Simulation summary

1. SnHf₂SiO₈ (No. 47): PBE mean electronic relative permittivity 4.518, long-wavelength refractive index (mean over directions) 2.126
2. SiC (No. 6): PET-MAD-S 1.6 (machine-learned potential) formation energy 0.42 eV/atom [measured: SiC (phase not stated): formation enthalpy -65.3 kJ/mol (298 K, marked uncertain)]
3. GaAlSbBi(112̄0) surface (No. 160), t_film = 6.7 Å: PBEsol (remark: doubtful: it includes the strain energy of another functional's geometry) surface energy 0.52 J/m2
4. ZrTiSi4 (F222), (110) surface, 6.4 Å film: PBE work function 3.97 eV
5. ferrite (Fe): r2SCAN elastic constant C44 95.85 GPa, largest spin moment on one atom 2.707 μB, Poisson's ratio (Hill average) 0.340, longitudinal speed of sound in a polycrystal 5.746 km/s, transverse speed of sound in a polycrystal 2.828 km/s, elastic Debye temperature 416.1 K [measured: C44 112 GPa (bcc, extrapolated to 0 K), ordered moment 2.18 μB (for Fe, spin moment, 3d plus 4s, neutron diffraction), Poisson's ratio 0.3 (polycrystalline average), longitudinal speed of sound 5.85 km/s (polycrystal, 293 K), transverse speed of sound 3240 m/s, or 3.24 km/s (293 K), Debye temperature 472 K (single crystal, from elastic constants, from low-temperature single-crystal elastic constants)]
6. h-TiAl₂(100) surface, t_film = 11.8 Å: PBE mean distance to the nearest neighbour 2.749 Å, distance between the film's outermost nuclei 10.03 Å, shortest distance between two atoms 2.721 Å
7. wurtzite ZnO(101̄0) surface, t_film = 8.5 Å: HSE06@PBE ionization potential 7.35 eV [measured: ionisation energy 7.82 eV ((10-10) face)]
8. Zn₄SeS₃ (No. 215): Stillinger-Weber (force field) shear modulus (Hill average) 31.70 GPa, Young's modulus (Hill average) 83.97 GPa, elastic constant C11 113.5 GPa, elastic constant C12 62.85 GPa, elastic constant C44 36.80 GPa, Poisson's ratio (Hill average) 0.325
9. NaBeAs (P63/mmc), Cd substituting for Na, 25% Cd: PBEsol lattice constant a 3.811 Å, lattice constant c 8.802 Å, mean distance from the doped site to its 12 nearest neighbours 3.009 Å, change in volume per atom -0.781 %
10. GeSiO₄(001) surface (No. 4), t_film = 7.1 Å: HSE06@PBE calculated smallest direct gap 4.593 eV
11. Na4BrCl3 (Pm-3m): PBEsol static dielectric constant 6.3
12. IrGe(010) surface (No. 62), t_film = 7.1 Å: r²SCAN+SOC density of states within about 0.2 eV of the Fermi level 0.504 states/eV per atom
13. MgCd2Te2S (Imm2): LAK (remark: doubtful: it includes the strain energy of another functional's geometry) energy of mixing from MgCd2S3 and MgCd2Te3 in the Imm2 structure 18.74 meV/atom
14. LaYO₃(112̄0) surface (No. 164), t_film = 3.8 Å: LDA surface energy 1.19 J/m2
15. wurtzite MgO (P63mc), neutral O interstitial, 36-atom cell, Mg-rich: PBE formation energy 6.75 eV
16. Ge₅Si₇ (No. 156): PBEsol shear modulus (Hill average) 56.69 GPa, Young's modulus (Hill average) 138.8 GPa, elastic constant C11 169.5 GPa, elastic constant C12 48.46 GPa, elastic constant C13 31.10 GPa
17. fluorite-type CoSi2 (Fm-3m): PBEsol density of states within about 0.2 eV of the Fermi level 0.331 states/eV per atom, mean Fermi velocity 7.720 10⁵ m/s
18. In₂TeSe (No. 160), isolated sheet, 2-layer stack: PET-OMat-S+D3(BJ) (machine-learned potential) cleavage energy 0.32 J/m2
19. monoclinic CoSb2 (P21/c): PBEsol shortest distance between two atoms 2.478 Å
20. TiSiC₂ (No. 156): PBEsol lattice constant a 3.175 Å, lattice constant c 15.89 Å
21. GeSi₄ (No. 8), neutral vacancy on the Ge sublattice (site 2 of 2), calculated in a cell of 30 atoms: GFN1-xTB (tight binding) calculated gap between filled and empty levels 0.000 eV
22. Mg₂MnB₆ (No. 12): SevenNet-0 (machine-learned potential) bulk modulus 202 GPa
23. L10 NiFe (P4/mmm), (101) surface, 10.1 Å film: RPBE work function 4.58 eV
24. zinc-blende InP (F-43m), (110) surface, 8.3 Å film: WC (remark: doubtful: it includes the strain energy of another functional's geometry) surface energy 0.67 J/m2 [measured: surface energy 0.86 J/m² (single crystal, (110) face, indentation bend fracture)]